Calculated properties

Sn3Ge3Se2Te4 (Cm, #8), under 3 GPa pressure | r²SCAN+rVV10 | volume 26.3 Å³/atom
ScYLi2SeS3 (Pm, #6) | r2SCAN meta-GGA (remark: doubtful) | electron effective mass 0.56 m_e
PtAg5 (P-62m) | EAM (force field) (remark: without LO-TO splitting) | highest zone-center phonon 182 cm-1
Na3Cs2H5 (C2/m, #12) | HSE06 hybrid DFT | elastic Debye temperature 211.6 K
GaHg2AgS4 (I-42m, #121) | HSE06 hybrid DFT | lattice constant a 5.851 Å | lattice constant c 11.14 Å | density 6.157 g/cm³ | mean distance to the nearest neighbour 2.397 Å | shortest distance from Hg to its first shell of neighbours 2.559 Å | longest distance from Hg to its first shell of neighbours 2.559 Å
Hg3As2I2 (C2/m, #12), under 1 GPa pressure | MACE-MPA-0+D3(BJ) (machine-learned potential) | lowest optical phonon at the zone centre (negative if imaginary) 30.04 cm⁻¹
In3Al2As5 (I-4m2) | r²SCAN+D4 | volume 25.8 Å³/atom
PtTe (R-3m, #166), +2.4% uniaxial deformation along [1-100], cell otherwise fixed | r²SCAN+D3(BJ) (remark: without LO-TO splitting) | highest zone-center phonon 175 cm-1 [expt.: PtTe (R-3m): highest zone-centre phonon = 185.1 cm⁻¹ (film, Raman)]
Al4TiIr2 (R-3m, #166) | r2SCAN meta-GGA | lowest optical phonon at the zone centre (negative if imaginary) 88.77 cm⁻¹
Zn4Hg2S3Se3 (P3m1, #156), uniaxially strained by -2% along [0001] | HSE06 hybrid DFT | calculated smallest direct gap 1.563 eV | energy relative to the unstrained cell 2.755 meV/atom | uniaxial stress, positive in tension -1.855 GPa
Ti2Zr2GeSi (P4mm, #99) | SOGGA | volume 17.3 Å³/atom
CuAgCoTi (P4mm, #99), under 8 GPa pressure | r²SCAN+rVV10 | volume 13.0 Å³/atom